* Ge2Mo5Ni (I4/mcm), compare: mixture: LDA against the same mixture ΔE_LDA vs. competing-phase mixture 79 meV per atom
* Be3Pt4 (P4/mmm): r2SCAN V/N 12.3 Å³ per atom
* BiITe (P3m1): rev-vdW-DF2 E_form -0.35 eV/atom; vs measured: formation enthalpy -82.58 kJ/mol (298 K, EMF data of Aliev and Babanly 2008)
* Cu2HfTe3 (C2/m): HSE06 calculated direct gap Eg^dir 0.79 eV
* BaHoNi2O6 (R3): r2SCAN V/N 11.3 Å³ per atom
* As2GeS6Tl2 (P-3): rev-vdW-DF2 V/N 24.2 Å³ per atom
* SeOF2 (Pca21): HSE06 calculated direct gap Eg^dir 5.75 eV
* B2Na4O5 (C2/c): r2SCAN optical dielectric constant 2.35, min. optical phonon freq. 83 cm^-1, top of the phonon spectrum at Γ with the LO–TO correction applied 1448 cm^-1, 1/ε∞ − 1/ε_0 0.261
* InSe (R-3m): r2SCAN+rVV10 magnetic moment 0.00 μ_B/atom
* Br3Y (R-3): r2SCAN+rVV10, under hydrostatic pressure bulk modulus from hydrostatic compression 12 GPa
* hexagonal La2O2S, start: r²SCAN: GW (G₀W₀@r2SCAN) calculated bandgap 4.70 eV
* Ac2CsNaO4 (P3m1): r2SCAN E_form -2.71 eV/atom
* As2CuLiMn2 (Ibam): r2SCAN magnetic moment 0.00 μ_B/atom
* HfLuO4Rb (P2/m): HSE06 calculated bandgap 5.69 eV
* Cs2CuScCl6 (I4/mmm), no spin: HSE06 E_form -1.94 eV/atom
* AlH6LiRb2 (Fm-3m): r2SCAN+rVV10 calculated bandgap 2.87 eV
* SrLaPt2Si2 (P-6m2): r2SCAN magnetic moment 0.00 μ_B/atom
* RbAl2TaO6 (R-3), temperature: 300: r2SCAN maximum directional lattice thermal conductivity at 300 K from the Boltzmann transport equation with r2SCAN 5.14 W/m-K, smallest principal value of the lattice thermal conductivity tensor at 300 K calculated with the r²SCAN functional 1.43 W/m-K, lattice thermal conductivity anisotropy κ_max/κ_min at 300 K (r2SCAN) 3.6, average LTC at 300 K excluding isotope scattering, from r2SCAN Boltzmann transport calculations 3.92 W/m-K, average frequency-normalised phonon broadening at 300 K at the r2SCAN level 2.5 %, relative coherence contribution to the lattice thermal conductivity at 300 K (BTE, r2SCAN) 6 %
* Al4Ca (I4/mmm): a learned potential, on slabs that it relaxed and DFT didn't average surface energy of the equilibrium crystal shape from slabs relaxed with a machine-learned potential rather than DFT 0.88 J m-2, Wulff area fraction of the main facet family from slabs relaxed with a machine-learning potential but not with DFT 54 %, Wulff shape flatness (MLIP-relaxed slabs, no DFT relaxation) 1, Wulff shape elongation (MLIP-relaxed slabs, no DFT relaxation) 1.09, sphericity of the equilibrium crystal shape from slabs relaxed with a machine-learning potential rather than DFT 0.94
* I3NaSc (P6322): r2SCAN+rVV10, from the optical spectrum free-carrier plasma energy 1.84 eV
* Br5MgMn (P1): HSE06 calculated bandgap 1.29 eV
* AgBr2Li (P-4m2): DD-RSH-CAM with spin-orbit coupling calculated excess of the smallest direct bandgap over the fundamental bandgap at the DD-RSH-CAM level 0.00 eV
* AlCo2Si (Fm-3m): r2SCAN modulus of rigidity 122.6 GPa, Young's modulus of elasticity 311 GPa
* RbLiCl2 (Cmcm): r2SCAN, of the electrons alone, at long wavelengths Δn 0.005, index of refraction (n) 1.554